{"formula": "monoclinic YSc2InN4", "sg": "C2/m", "case": "cadmium-on-yttrium substitution (Cd_Y), site fraction 1/4", "xc": "HSE06", "calculated widest gap near the Fermi level [eV]": 2.068, "calculated gap between filled and empty levels [eV]": 0.000}
{"formula": "AuAg", "sg": "Pmma", "xc": "HSE06", "calculated band gap [eV]": 0.00}
{"formula": "monoclinic WMoS2Te2", "sg": "P2_1/m", "xc": "optB88-vdW", "density of states within about 0.4 eV of the Fermi level [states/eV per atom]": 0.320}
{"formula": "orthorhombic HgSe", "sg": "Pnma", "case": "nanosheet, thickness of 3 layers", "observed": "bulk HgSe (F-43m): band gap 0.0 eV (zero-gap material)", "xc": "HISS", "calculated band gap [eV]": 1.38}
{"formula": "trigonal Y3Sb2S", "sg": "P-3m1", "case": "(10-10) slab, 14.4 Å thick", "xc": "LDA", "remark": "doubtful: it includes the strain energy of another functional's geometry", "surface energy [J/m2]": 1.46}
{"formula": "monoclinic KLaGeS4", "sg": "P2_1", "case": "neutral germanium-on-sulfur antisite (Ge_S) (site 3 of 4), 28-atom supercell", "observed": "undoped KLaGeS4 (P21): band gap 3.34 eV", "xc": "LAK", "calculated widest gap near the Fermi level [eV]": 0.955, "calculated gap between filled and empty levels [eV]": 0.550}
{"formula": "rhombohedral CaY2Al9", "sg": "R-3m", "case": "tungsten-on-calcium substitution (W_Ca), site fraction 1/4", "xc": "PBEsol", "density of states within about 0.4 eV of the Fermi level [states/eV per atom]": 0.491}
{"formula": "zinc-blende ZnPo", "case": "(110) slab, 11.1 Å thick", "xc": "PBEsol", "calculated band gap [eV]": 0.71}
{"formula": "monoclinic Ca2GaGeAs", "sg": "P2_1/m", "case": "(010) slab, 4.1 Å thick", "xc": "r²SCAN+D3(BJ)", "electron affinity [eV]": 2.17}
{"formula": "rhombohedral Sr3CaIr2Rh6", "sg": "R3m", "xc": "PET-OMAD-S (machine-learned potential)", "shear modulus (Hill average) [GPa]": 48.44, "Young's modulus (Hill average) [GPa]": 129.5, "highest zone-centre vibration of the computed cell [cm⁻¹]": 236.0, "energy of mixing from Ca2IrRh3 and Sr2IrRh3 in the R-3m structure [meV/atom]": 4.583, "Poisson's ratio (Hill average)": 0.337, "longitudinal speed of sound in a polycrystal [km/s]": 4.448}
{"formula": "cubic Fe2Al3Si", "sg": "Fd-3m", "case": "germanium-on-aluminum substitution (Ge_Al), site fraction 1/12", "xc": "r2SCAN", "substitution energy [eV]": 0.97}
{"formula": "tetragonal Mg2PdZn5", "sg": "I4/mmm", "case": "neutral vacancy on the palladium sublattice (V_Pd), 32-atom supercell, elemental reference states", "xc": "HSE06", "remark": "doubtful: it includes the strain energy of another functional's geometry", "formation energy [eV]": 2.09}